DFT results

[r2SCAN] MgHg4Te5 (Cm), Sb substituting for Te (site 5 of 5), 1 in 15: length of lattice vector a = 15.33 Å, lattice parameter b = 4.619 Å, unit-cell parameter c = 11.33 Å, ⟨d_NN⟩ (dopant site, 4-fold coordination) = 2.738 Å, volumetric strain based on volume per atom = -0.360 %
[HSE06] Mg3N2 (Ia-3), Cr dopant on a Mg site, 1/24 substitution: length of lattice vector a = 9.917 Å, ⟨d_NN⟩ (dopant site, 4-fold coordination) = 2.163 Å, volumetric strain based on volume per atom = -0.073 %
[r2SCAN] ordered In0.4Al0.6P (I-4m2), S dopant on a P site (next to 4 In), 1/25 substitution: length of lattice vector a = 3.982 Å, unit-cell parameter c = 28.36 Å, ⟨d_NN⟩ (dopant site, 4-fold coordination) = 2.606 Å, volumetric strain based on volume per atom = -0.076 %
[r2SCAN] KAg3ZrSe4 (P-43m), Br dopant on a Se site, 1/16 substitution: length of lattice vector a = 6.527 Å, ⟨d_NN⟩ (dopant site, 5-fold coordination) = 3.117 Å, volumetric strain based on volume per atom = 1.768 %
[r2SCAN] Rh4SiP (R-3m): length of lattice vector a = 3.923 Å, unit-cell parameter c = 19.11 Å
[r2SCAN] Na2MnTiS4 (P2/m), Ag dopant on a Mn site, 1/4 substitution: length of lattice vector a = 6.486 Å, lattice parameter b = 3.602 Å, unit-cell parameter c = 6.853 Å, ⟨d_NN⟩ (dopant site, 6-fold coordination) = 2.631 Å, volumetric strain based on volume per atom = 1.018 %
[r2SCAN] Sc4PdGa3 (Pmm2), Ta dopant on a Sc site (next to 7 Ga), 1/16 substitution: length of lattice vector a = 3.504 Å, lattice parameter b = 4.171 Å, unit-cell parameter c = 10.42 Å, ⟨d_NN⟩ (dopant site, 7-fold coordination) = 2.784 Å, volumetric strain based on volume per atom = -1.425 %
[r2SCAN] Y2AgGe2 (P4/mbm), Al dopant on a Ge site, 1/12 substitution: length of lattice vector a = 7.143 Å, unit-cell parameter c = 4.275 Å, ⟨d_NN⟩ (dopant site, 9-fold coordination) = 2.921 Å, volumetric strain based on volume per atom = 0.554 %
[r2SCAN] Sr4N2BrI (R-3m), C substituting for N, 1 in 8: length of lattice vector a = 4.004 Å, unit-cell parameter c = 45.15 Å, ⟨d_NN⟩ (dopant site, 6-fold coordination) = 2.719 Å, volumetric strain based on volume per atom = 1.329 %
[PBEsol] tetragonal Pt3Al (P4/mbm), Ru dopant on an Al site, 1/8 substitution: length of lattice vector a = 5.486 Å, unit-cell parameter c = 7.757 Å, ⟨d_NN⟩ (dopant site, 10-fold coordination) = 2.738 Å, volumetric strain based on volume per atom = 0.213 %
[r2SCAN] CrPd3Au2 (C2/m) (remark: not the ground state): length of lattice vector a = 4.073 Å, lattice parameter b = 12.21 Å, unit-cell parameter c = 7.577 Å
[r2SCAN] La2CuZn4Ga3 (C222): length of lattice vector a = 6.056 Å, lattice parameter b = 6.073 Å, unit-cell parameter c = 10.42 Å
[r2SCAN] Yb7Au3 (P6_3mc), Zr dopant on an Yb site (site 1 of 3), 1/28 substitution: length of lattice vector a = 10.05 Å, unit-cell parameter c = 6.413 Å, ⟨d_NN⟩ (dopant site, 3-fold coordination) = 2.836 Å, volumetric strain based on volume per atom = -1.222 %
[r2SCAN] TiFeIrGa (F-43m): length of lattice vector a = 5.956 Å
[r2SCAN] Zr5Si3 (Fmmm), W dopant on a Zr site (14-fold site), 1/20 substitution: length of lattice vector a = 9.775 Å, lattice parameter b = 9.778 Å, unit-cell parameter c = 12.64 Å, ⟨d_NN⟩ (dopant site, 14-fold coordination) = 3.001 Å, volumetric strain based on volume per atom = -1.222 %
[r2SCAN+rVV10] 4H-SnS2, Li dopant on a Sn site, 1/8 substitution: length of lattice vector a = 3.670 Å, unit-cell parameter c = 11.55 Å, ⟨d_NN⟩ (dopant site, 6-fold coordination) = 2.548 Å, volumetric strain based on volume per atom = -2.853 %
[r2SCAN] Sr5Pb3F (Fmmm), In substituting for Pb (9-fold site), 1 in 12: length of lattice vector a = 12.27 Å, lattice parameter b = 12.37 Å, unit-cell parameter c = 16.03 Å, ⟨d_NN⟩ (dopant site, 9-fold coordination) = 3.487 Å, volumetric strain based on volume per atom = 0.153 %
[HSE06] ordered LiBr0.5I0.5 (Cm), Cl dopant on a Br site (site 1 of 2), 1/12 substitution: length of lattice vector a = 14.32 Å, lattice parameter b = 4.338 Å, unit-cell parameter c = 7.483 Å, ⟨d_NN⟩ (dopant site, 4-fold coordination) = 2.423 Å, volumetric strain based on volume per atom = -0.783 %
[HSE06] Sc2Mn2O7 (Fd-3m): length of lattice vector a = 9.552 Å [measured: a = 9.597 Å (powder X-ray diffraction)]
[r2SCAN] Nb3Te4 (P6_3/m), Au dopant on a Nb site, 8.33% Au substitution: length of lattice vector a = 10.89 Å, unit-cell parameter c = 3.749 Å, ⟨d_NN⟩ (dopant site, 8-fold coordination) = 3.017 Å, volumetric strain based on volume per atom = 2.189 %
[r2SCAN] Pb4Sn3S6Se (Cm), Cd dopant on a Pb site (site 1 of 4), 1/12 substitution: length of lattice vector a = 13.94 Å, lattice parameter b = 4.181 Å, unit-cell parameter c = 12.82 Å, ⟨d_NN⟩ (dopant site, 6-fold coordination) = 2.836 Å, volumetric strain based on volume per atom = -0.784 %
[r2SCAN] Cd3Zn3S5Se (P1), Li dopant on a Zn site (site 1 of 3), 1/6 substitution: length of lattice vector a = 3.943 Å, lattice parameter b = 6.672 Å, unit-cell parameter c = 10.62 Å, ⟨d_NN⟩ (dopant site, 4-fold coordination) = 2.469 Å, volumetric strain based on volume per atom = -0.380 %
[r2SCAN] 2H delafossite AgAlO2, Sb dopant on an Al site, 1/8 substitution: length of lattice vector a = 2.904 Å, unit-cell parameter c = 12.84 Å, ⟨d_NN⟩ (dopant site, 6-fold coordination) = 1.993 Å, volumetric strain based on volume per atom = 6.474 %
[HSE06] Ta2VO6 (C2/m): length of lattice vector a = 9.881 Å, lattice parameter b = 3.744 Å, unit-cell parameter c = 6.824 Å
[r2SCAN] Ti3TaC (C2/m): length of lattice vector a = 9.676 Å, lattice parameter b = 4.248 Å, unit-cell parameter c = 8.164 Å
[r2SCAN] tetragonal SrHfO3, Zr dopant on a Hf site, 1/8 substitution: length of lattice vector a = 5.746 Å, unit-cell parameter c = 8.302 Å, ⟨d_NN⟩ (dopant site, 6-fold coordination) = 2.089 Å, volumetric strain based on volume per atom = 0.228 %
[r2SCAN] YScN2 (P-3m1): length of lattice vector a = 3.325 Å, unit-cell parameter c = 16.29 Å
[r2SCAN] Ag5Al3 (I4mm), Li dopant on an Ag site (site 2 of 4), 10% Li substitution: length of lattice vector a = 4.069 Å, unit-cell parameter c = 15.85 Å, ⟨d_NN⟩ (dopant site, 12-fold coordination) = 2.810 Å, volumetric strain based on volume per atom = -0.928 %
[r2SCAN] ordered Mg0.5Zn0.5SiP2 (I-4), Se dopant on a P site, 1/16 substitution: length of lattice vector a = 5.549 Å, unit-cell parameter c = 10.42 Å, ⟨d_NN⟩ (dopant site, 4-fold coordination) = 2.525 Å, volumetric strain based on volume per atom = 0.728 %
[r2SCAN] Ta2TiC3 (P-3m1): length of lattice vector a = 3.130 Å, unit-cell parameter c = 15.29 Å
[r2SCAN] T′-La4Ni3O8, Li dopant on a Ni site (site 1 of 2), 1/6 substitution: length of lattice vector a = 3.958 Å, unit-cell parameter c = 26.13 Å, ⟨d_NN⟩ (dopant site, 4-fold coordination) = 2.061 Å, volumetric strain based on volume per atom = 0.686 %
[r2SCAN] rocksaline MgMoN2, Ga dopant on a Mo site, 12.5% Ga substitution: length of lattice vector a = 2.927 Å, unit-cell parameter c = 10.46 Å, ⟨d_NN⟩ (dopant site, 6-fold coordination) = 2.134 Å, volumetric strain based on volume per atom = 0.653 %